vanadium manganese nickel oxide (V4Mn2Ni3O18) (P-1); PBE+U; mean atomic volume 11.3 Å³/atom
GaGe2SbS5, sheet; DFT-r2SCAN (remark: doubtful); electron affinity 4.38 eV
NbAsP (Cm), at 4 GPa; DFT-PBE; calculated bandgap 0.00 eV
lanthanum iron aluminum oxide (La2FeAlO6) (P4/mmm); DFT-r2SCAN (remark: doubtful: it includes the strain energy of another functional's geometry); formation enthalpy -3.19 eV/atom
GeSc2Se2Te2 (R-3m), at 1 GPa; PBE+D3(BJ); near-Fermi-level density of states (DOS, window half-width ≈ 0.2 eV) 0.831 states/eV per atom
Al2SbAs (P-4m2), same cell size and shape as Ga2SbAs; SevenNet-0 (machine-learned potential); G_H 22.06 GPa; VRH Young's modulus 58.25 GPa; stiffness matrix element C11 84.65 GPa; stiffness matrix element C12 31.10 GPa; stiffness matrix element C13 44.21 GPa; stiffness matrix element C33 79.15 GPa
Ge2O3 (P21/c); DFT-PBEsol; formation enthalpy -1.46 eV/atom
BiSbSeTe2 (P2_1/m); SevenNet-0+D3(BJ) (machine-learned potential); frequency of the lowest Γ-point optical mode (negative values denote imaginary frequencies) 30.01 cm⁻¹
Mg2PdZn (P4/mmm); PET-OMat-S (machine-learned potential); frequency of the lowest Γ-point optical mode (negative values denote imaginary frequencies) 97.59 cm⁻¹
chromium molybdenum oxide (CrMoO6) (P4/mmm); DFT-PBE; mean atomic volume 13.1 Å³/atom
Ni2SeO4 (P4_122); DFT-r2SCAN; largest local spin magnetic moment μ_spin 1.610 Bohr magnetons
GeSiCSn (P3m1), (0001) plane strained biaxially by +2.4%, remaining dimensions unchanged; DFT-PBEsol; calculated bandgap 0.00 eV
altaite (PbTe); AM05; mean atomic volume 33.7 Å³/atom [observed: volume 29.18 Å³/atom (diffraction)]
NiAl6 (R-3m), -3.6% biaxial strain in the (0001) plane, other dimensions held; SevenNet-l3i5 (machine-learned potential); E(ε) − E(0) 28.52 meV atom⁻¹; average in-plane stress (tensile positive) -9.433 GPa
LaSbTe (P4/nmm); MACE-MPA-0 (machine-learned potential); mean atomic volume 31.8 Å³/atom
titanium vanadium molybdenum sulfide (Ti2VMoS8) (P3m1); PBE+D3(BJ); net spin moment 0.07 μB per atom
HfSi2N4 (Cc); optB88-vdW; calculated bandgap 1.97 eV
silver indium iodide (AgInI2), freestanding sheet, uniaxial ε = +0.8% along the shortest lattice translation; LAK; calculated bandgap 2.52 eV
Al3P2As (P3m1); WC; calculated smallest direct gap 2.412 eV
As4SeS (P3m1); DFT (LDA) (remark: doubtful: it includes the strain energy of another functional's geometry); formation enthalpy -0.04 eV/atom
SnGe7Se5Te3 (Pm); rev-vdW-DF2; lattice constant a 8.825 Å; b 4.063 Å; unit cell dimension c 12.32 Å; crystallographic density D_x 5.650 g/cm^3; mean distance to the closest neighbouring atom 2.655 Å; cell angle beta (conventional cell) 110.8 degrees
potassium bismuth hafnium oxide (KBiHf2O6) (Amm2), under biaxial strain of +2.4% in the (001) plane; DFT-PBE; hole effective mass (harmonic mean over directions) 1.868 mₑ; average in-plane stress (tensile positive) 6.491 GPa
magnesium zinc oxide (MgZn7O8) (Cm), ε_[100] = +3%, uniaxial; PBE+D3(BJ); mean atomic volume 12.2 Å³/atom
In2PSb (P3m1), uniaxial strain ∥ [0001]: +1.5%, transverse dimensions constant; SevenNet-l3i5 (machine-learned potential); E(ε) − E(0) 1.798 meV atom⁻¹; uniaxial normal stress (compression negative) 1.204 GPa
barium titanium oxide (BaTi3O6) (P4/mmm), at 12 GPa; DFT-PBEsol; largest local spin magnetic moment μ_spin 1.413 Bohr magnetons
barium titanium hafnium oxide (Ba2TiHfO6) (Fm-3m); SevenNet-l3i5 (machine-learned potential); mean atomic volume 14.0 Å³/atom
D019 Fe3Sn (P63/mmc), +1% biaxial strain in the (0001) plane; DFT-PBE; calculated bandgap 0.00 eV
DyPtBi intermetallic (F-43m); DFT-PBE (remark: not the ground state); net spin moment 1.61 μB per atom
Mn6AgAlC2 (P4/mmm); DFT-r2SCAN (remark: doubtful); mean atomic volume 12.7 Å³/atom
vanadium ruthenium niobium oxide (VRuNb2O8) (Immm), (001) plane strained biaxially by +2%, remaining dimensions unchanged; DFT-PBEsol (remark: doubtful); near-Fermi-level density of states (DOS, window half-width ≈ 0.4 eV) 0.528 states/eV per atom; spin polarisation in the vicinity of the Fermi level 61.40 %; largest local spin magnetic moment μ_spin 1.237 Bohr magnetons; E(ε) − E(0) 15.84 meV atom⁻¹; average in-plane stress (tensile positive) 11.61 GPa
In3P2As (Imm2); DFT-PBEsol; crystallographic density D_x 5.069 g/cm^3; mean distance to the closest neighbouring atom 2.559 Å; lattice constant a 4.205 Å; b 12.62 Å; unit cell dimension c 5.945 Å; average distance from the In site to its 4 nearest neighbors 2.575 Å
IrRh2Co9 intermetallic (P-62m); DFT-PBEsol; net spin moment 1.38 μB per atom